Simulation summary

Crystal & Space group & Theory & Result & experiment \\
\hline
Pt$_3$Cd$_4$Ga$_2$ & I4/mmm, No. 139 & r²SCAN & magnetic moment per atom 0.00 μ_B/atom & - \\
ferroferric oxide (Fe$_3$O$_4$) & C2/m, No. 12 & r2SCAN+U & V/N 10.8 A^3/atom & Fe3O4 (Fd-3m): volume 10.56 Å³/atom (diffraction) \\
Mn$_2$BeB$_2$ & P4/mbm, No. 127 & r²SCAN & E$_f$ -0.40 eV/atom & - \\
dhcp iron monohydride & - & r²SCAN & V/N 6.8 A^3/atom & - \\